Calculations on NiSn₂Zn (#164) ((0001) in-plane biaxial strain of -2%) with SevenNet-l3i5 (machine-learned potential) yield an energy relative to the unstrained cell of 5.435 meV/atom and a mean in-plane stress, positive in tension of -2.211 GPa.
With PET-OMat-S (machine-learned potential), we obtain for LaFeO₃ (lanthanum orthoferrite) (#221) (at 1.5 GPa) a volume of 12.2 Å³ per atom. When LaFeO3 (Pnma) at ambient pressure is measured, the volume is 12.14 Å³/atom (275 K, diffraction).
With CHGNet 0.3.0 (machine-learned potential), we obtain for FeLa₂LiO₆ (#148) ((0001) in-plane biaxial strain of +1.2%) an energy relative to the unstrained cell of 1.573 meV/atom and a mean in-plane stress, positive in tension of 1.754 GPa.
Calculations on ordered W₀.₅Mo₀.₅B₂ (#166) ((101̄0) in-plane biaxial strain of -0.75%) with PBEsol yield a density of states within about 0.4 eV of the Fermi level of 0.276 states/eV per atom, an energy relative to the unstrained cell of 2.707 meV/atom and a mean in-plane stress, positive in tension of -5.898 GPa.
Calculations on BiNbTe₄ (#187) with PBE+D3(BJ) yield a formation energy of -0.15 eV per atom.
With SevenNet-0 (machine-learned potential), we obtain for Fe₄LaSc (#216) a lowest optical phonon at the zone centre (negative if imaginary) of 90.70 cm⁻¹.
Calculations on Mg4ZrSnO8 (P2/m) with HSE06@PBE yield a theoretical smallest direct gap of 5.333 eV.
With PBEsol, we obtain for As₂FeO₆Ru (#160) (remark: doubtful) a density of states within about 0.2 eV of the Fermi level of 0.611 states/eV per atom, a spin polarisation near the Fermi level of 25.28 % and a largest spin moment on one atom of 3.286 μB.
With PBEsol, we obtain for ordered Hf₀.₅Zr₀.₅NF (#115) (uniaxial strain ε = +3% along [110]) an energy relative to the unstrained cell of 12.39 meV/atom and a uniaxial stress, positive in tension of 12.13 GPa.
Calculations on GaAlN2 (R3m) (+1.5% uniaxial strain along [11-20]) with PBEsol yield an energy relative to the unstrained cell of 2.178 meV/atom and a uniaxial stress, positive in tension of 4.293 GPa.
Calculations on TaO2 (R-3m) with r2SCAN+rVV10 yield a density of states within about 0.2 eV of the Fermi level of 0.801 states/eV per atom and a mean Fermi velocity of 2.815 10⁵ m/s.
Calculations on HgSnSiO (R3m) with PBE yield a lowest optical phonon at the zone centre (negative if imaginary) of -47.49 cm⁻¹.
Calculations on SnGeO4 (Pmn21) (-1% biaxial strain in the (010) plane) with vdW-DF-cx yield a volume of 11.1 Å³ per atom.
With r2SCAN, we obtain for BaSnHf2O6 (Pmm2) a mean electron effective mass of 0.90 electron masses.
Calculations on C₁₂HgLi (#191) with PBEsol yield an elastic constant C33 of 14.82 GPa, an elastic constant C44 of 0.94 GPa and a Poisson's ratio (Hill average) of 0.204.
With PBEsol, we obtain for cubic BTO (#221) (uniaxial strain ε = +2% along [001]) a mean electron effective mass of 0.57 electron masses. Experimentally, unstrained BaTiO3 (P4mm) has an electron mass of 6.5 m_e.